Computed values

[HSE06@PBE] ordered Sn0.5Si0.5O2, (100)-oriented film, about 9 Å thick (on the ordered crystal's own axes): electron affinity χ = 5.19 eV
[GGA-PBEsol] monoclinic ordered GeS0.5Te0.5 (0 1 0) (Cm), 4.0 Å film: calculated minimum vertical band gap = 0.980 eV
[PW91] YCu (Pm-3m), (110) surface, 12.1 Å film: electron work function = 2.69 eV
[GGA-PBE] wurtzite ZnSe (11-20) (P63mc), 6.1 Å film: mean NN distance = 2.426 angstrom, extent of the slab's atomic coordinates along the surface normal = 4.329 angstrom, minimum atomic pair distance r_min = 2.401 angstrom
[GGA-PBEsol] cubic hafnium nitride Hf3N4 (Fd-3m): E_form = -1.79 eV atom⁻¹
[GGA-PBE] ZnTe (F-43m), (110) surface, 17.5 Å film: mean NN distance = 2.648 angstrom, extent of the slab's atomic coordinates along the surface normal = 15.69 angstrom, minimum atomic pair distance r_min = 2.616 angstrom
[r2SCAN meta-GGA] B20 NiSi (0 0 1) (P213), 4.5 Å film: electron work function = 4.81 eV; vs experimental value: NiSi (Pnma): work function = 4.84 eV
[GGA-PBEsol] orthorhombic rubidium aluminum oxide RbAlO2 (0 1 0) (Pna21), 11.9 Å film: electron affinity χ = 1.82 eV
[HSE06@PBE] rutile GeO2 (P42/mnm), neutral O-site vacancy (V_O), 24-atom cell: calculated largest gap near E_F = 2.203 eV, calculated gap between the highest occupied and lowest unoccupied levels = 2.203 eV; vs experimental value: undoped GeO2 (rutile, P42/mnm): band gap = 4.68 eV
[GGA-PBEsol] edgarbaileyite (Hg6Si2O7): cell length a = 11.84 angstrom, cell parameter along the b axis = 7.597 angstrom, lattice parameter c = 6.025 angstrom; vs experimental value: a = 11.755, b = 7.678, c = 5.991 Å (single crystal, single-crystal X-ray diffraction, on the paper's own axes)
[GGA-PBE] rhombohedral ordered InP0.6Sb0.4 (11-20) (R3m), 8.7 Å film (remark: doubtful: it includes the strain energy of another functional's geometry): specific surface energy = 0.36 J m⁻²
[HSE06@PBE] cubic sodium gold oxide Na3AuO (Pm-3m): calculated band gap = 2.05 eV
[GGA-PBEsol] C11b TaNi2 (1 1 0), 6.7 Å film: density of states N(E) averaged over approximately E_F ± 0.2 eV = 0.659 states/eV per atom
[GGA-PBE] monoclinic PtPdTe2Se2 (Pm), neutral Pt-on-Se antisite (Pt_Se) (next to 1 Pd and 2 Pt), 24-atom cell, from the pure elements: formation enthalpy = 0.49 eV
[PET-OMat-S+D3(BJ) (machine-learned potential)] zincblende GaAs (1 1 0) (F-43m), 16.3 Å film: specific surface energy = 0.80 J m⁻²; vs experimental value: surface energy = 0.76 J/m² ((110) face, fracture surface energy)
[DFT-LDA] orthorhombic ordered Hf0.25Zr0.75O2 (Pmm2), neutral O-site vacancy (V_O) (site 6 of 6), 24-atom cell: mean outward NN displacement Δr around the defect = -0.053 angstrom, maximum host-atom displacement Δr_max = 0.102 angstrom
[r2SCAN meta-GGA] tetragonal YB2C2 (P4/mbm), neutral B-site vacancy (V_B), 40-atom cell: density of states N(E) averaged over approximately E_F ± 0.4 eV = 0.130 states/eV per atom
[GGA-PBE] W2MoSi6 (C222) (remark: doubtful: it includes the strain energy of another functional's geometry): E_form = -0.34 eV atom⁻¹
[BLYP] ZrTiSi2 (Pmc21), (010) surface, 5.1 Å film: electron work function = 3.28 eV
[GGA-PBEsol] trigonal ordered GaP0.5Sb0.5 (P3m1), substitutional Sn on the Sb site (Sn_Sb), 1 in 9: density of states N(E) averaged over approximately E_F ± 0.4 eV = 0.104 states/eV per atom
[LDA (VWN)] PbFCl-type CaHBr, freestanding sheet, 3 layers: calculated band gap = 3.82 eV
[GGA-PBEsol] YScN2 (P4/mmm), (110) surface, 9.4 Å film: electron work function = 3.18 eV
[GGA-PBE] monoclinic ordered Ga0.5Al0.5N (Cm), substitutional Ge on the Ga site (Ge_Ga) (site 1 of 2), 1 in 8 (remark: doubtful): substitution energy = 2.52 eV
[GGA-PBEsol] monoclinic TiTaGe2Si2 (1 0 0) (C2), 8.6 Å film: electron work function = 4.42 eV